Calculated properties

AgMg2AlTe4 (space group I-42m) by HSEsol → calculated energy band gap 2.6 eV
Al<sub>2</sub>VO<sub>5</sub> (aluminum vanadium oxide) (space group Cmcm) by HSE06 → calculated energy band gap 2.2 eV
MgBe<sub>2</sub>Se<sub>3</sub> (magnesium beryllium selenide) (space group Cc) by HSE06 → calculated energy band gap 3.6 eV
La-Cu-In compound LaCu<sub>2</sub>In (space group Fm-3m) by r2SCAN → calculated energy band gap 0.0 eV
LaHg2Bi (space group P4/mmm) by r2SCAN → calculated energy band gap 0.0 eV
Pb<sub>15</sub>TiO<sub>17</sub> (lead titanium oxide) (space group I4mm) by HSE06 → calculated energy band gap 2.5 eV
Ca<sub>4</sub>SiP<sub>4</sub> (space group P-43n) by HSE06 → calculated energy band gap 1.9 eV
BaLa<sub>2</sub>MnS<sub>5</sub> (barium lanthanum manganese sulfide) (space group I4/mcm) by r2SCAN → calculated energy band gap 1.6 eV
Li4PbO4 (space group Cmcm) by HSE06 → calculated energy band gap 3.0 eV
Dy2GeCl2 (space group R-3m) by HSE06+D3 (remark: 4f levels left out) → calculated energy band gap 0.3 eV
La<sub>2</sub>Sn<sub>2</sub>O<sub>7</sub> (lanthanum tin oxide) (space group P-1) by HSE06 → calculated energy band gap 3.8 eV [measured: La2Sn2O7 (pyrochlore, Fd-3m): band gap 4.5 eV]
BiO2 (space group C2/c) by G0W0 with spin-orbit coupling → calculated energy band gap 2.5 eV [measured: optical gap 2.0 eV (monoclinic, powder, UV-Vis diffuse reflectance)]
Cu2ZnSiTe2S2 (space group C2) by HSE06 → calculated energy band gap 1.8 eV
InPS4 (space group I-4) by HSEsol → calculated energy band gap 3.5 eV [measured: band gap 3.44 eV]
NaSrTa<sub>2</sub>O<sub>6</sub>F (space group Imma) by HSE06 → calculated energy band gap 5.3 eV
L12 FePd<sub>3</sub> by r2SCAN → calculated energy band gap 0.0 eV [measured: band gap 0 eV (a metal, no gap)]
Mg<sub>2</sub>GaSbN<sub>4</sub> (space group Pmn2<sub>1</sub>) by DD-r²SCANH with spin-orbit coupling → calculated energy band gap 3.2 eV
Na-Mg-Sn compound Na<sub>3</sub>Mg<sub>2</sub>Sn (space group I4<sub>1</sub>/amd), spin polarisation off by r2SCAN → calculated energy band gap 0.0 eV
LaAl4 (space group I4/mmm) by r2SCAN → calculated energy band gap 0.0 eV
Ag3ScCl6 (space group R-3) by HSE06 → calculated energy band gap 4.4 eV
hcp Mg by r2SCAN → calculated energy band gap 0.0 eV [measured: band gap 0 eV (a metal, no gap)]
GdV<sub>2</sub>O<sub>4</sub> (gadolinium vanadium oxide) (space group I4<sub>1</sub>/amd) by HSE06 → calculated energy band gap 0.0 eV
BiBO3 (space group P21/c) by r²SCAN+rVV10 → calculated energy band gap 3.6 eV
orthorhombic HoCoO<sub>3</sub> by r2SCAN (remark: 4f levels left out) → calculated energy band gap 1.1 eV